DFT results

Crystal	Space group	System	Functional	Volume [Å³ per atom]	measured
tetragonal MgSnO₂	P4mm, tetragonal	2 GPa	rev-vdW-DF2	16.3	-
cubic perovskite CsCaCl₃	-	-	PET-MAD-S 1.6+D3(BJ) (machine-learned potential)	31.0	-
baddeleyite-type HfO₂	-	(001) in-plane biaxial strain of -2%	PET-OMat-S (machine-learned potential)	11.4	unstrained HfO2 (P21/c): volume 11.53 Å³/atom (diffraction)
orthorhombic TaCrH	Amm2, orthorhombic	-	PBEsol	10.4	-
akimotoite (MgSiO3)	R-3	-	MACE-MPA-0+D3(BJ) (machine-learned potential)	8.8	volume 8.75 Å³/atom (diffraction)
SnGe2Si	Cm	-	PBE	25.8	-
rhombohedral Nb₂Mo₄Co₇	R3m, rhombohedral	-	PBEsol	12.6	-
Sn3GeO8	Immm	+1.5% biaxial strain in the (100) plane	SevenNet-l3i5+D3(BJ) (machine-learned potential)	11.9	-
tetragonal ordered CdSe₀.₂₅Te₀.₇₅	I4̄2m, tetragonal	-	r2SCAN	33.6	-
Zn2SSe	P-4m2	+1.6% biaxial strain in the (110) plane	PBE	22.0	-
cubic Li₂AuGa	F4̄3m, cubic	-	PW91	15.2	volume 14.81 Å³/atom (diffraction)
orthorhombic PtIrSi₂	Pmn2₁, orthorhombic	-	MACE-MPA-0 (machine-learned potential)	14.9	-